Simulation summary

According to SevenNet-0 (machine-learned potential), LaPt in #63 has an average volume per atom of 25.5 Å^3/atom.

At the PBE level, 3R-CuAlO2 shows an average volume per atom of 9.6 Å^3/atom. In experiments on it, the volume is 10.04 Å³/atom (diffraction).

According to PBEsol, TaCrAlC in #164 (at 20 GPa) has an average volume per atom of 11.6 Å^3/atom.

At the PBE level, rhombohedral Sb in #166 (+1.2% uniaxial strain along [0001]) shows an average volume per atom of 31.8 Å^3/atom. Experimentally, unstrained Sb (R-3m) has a volume of 29.99 Å³/atom (78 K, diffraction).

According to PET-OMAD-S (machine-learned potential), Pt4GeSi3 in #36 (-1% biaxial strain in the (001) plane) has an average volume per atom of 15.1 Å^3/atom.

At the PBEsol level, In2GaAlO6 in #187 shows an average volume per atom of 11.3 Å^3/atom.

At the PBE level, In2AlN3 in #164 (at 8 GPa) shows an average volume per atom of 11.0 Å^3/atom.

According to PBEsol, Zn2AsI in #187 (at 0.5 GPa) has an average volume per atom of 21.5 Å^3/atom.

At the PET-OMat-S (machine-learned potential) level, CeRu2Si2 in I4/mmm (-2% uniaxial strain along [100]) shows an average volume per atom of 17.0 Å^3/atom. Measurements on unstrained CeRu2Si2 (I4/mmm) find a volume of 17.15 Å³/atom (diffraction).

According to PBE+D3(BJ), AlB3N4 in #44 (at 1.5 GPa) has an average volume per atom of 9.5 Å^3/atom.

According to PBE, SiSn in #8 has an average volume per atom of 22.1 Å^3/atom.

At the r2SCAN+rVV10 level, CsKAgScCl6 in F-43m shows an average volume per atom of 27.4 Å^3/atom.

According to PBE, ScNi6AsP3 in P-6m2 (+1.2% uniaxial strain along [0001]) has an average volume per atom of 12.6 Å^3/atom.

According to PET-OMat-S (machine-learned potential), Ge2Si3 in #12 has an average volume per atom of 21.6 Å^3/atom.

According to PBE, In2GaN2As in P3m1 (+2% uniaxial strain along [0001]) has an average volume per atom of 18.5 Å^3/atom.

According to PET-MAD-S 1.6 (machine-learned potential), Cs2LiLaCl6 in P4/mmm (-3% biaxial strain in the (001) plane) has an average volume per atom of 29.9 Å^3/atom.

According to PBE, SnSiO4 in #3 (+1% biaxial strain in the (001) plane) has an average volume per atom of 16.1 Å^3/atom.

At the MACE-MPA-0 (machine-learned potential) level, Y2InGaS6 in #187 shows an average volume per atom of 24.1 Å^3/atom.

At the PBEsol level, BeLa3PS4 in #215 (+1.2% biaxial strain in the (111) plane) shows an average volume per atom of 25.2 Å^3/atom.

At the PET-MAD-S 1.6 (machine-learned potential) level, Ba2ZrTiO6 in #99 shows an average volume per atom of 13.9 Å^3/atom.

At the SevenNet-l3i5 (machine-learned potential) level, HgMgS2 in P3m1 (+1% uniaxial strain along [0001]) shows an average volume per atom of 25.2 Å^3/atom.

At the PBEsol level, Fe4Pt5Ni7 in #115 shows an average volume per atom of 12.3 Å^3/atom.

According to r2SCAN+rVV10, Ga2AlAs3 in #156 has an average volume per atom of 22.6 Å^3/atom.

According to PBEsol, PtRhAl4 in #123 (+4.5% uniaxial strain along [100]) has an average volume per atom of 17.5 Å^3/atom.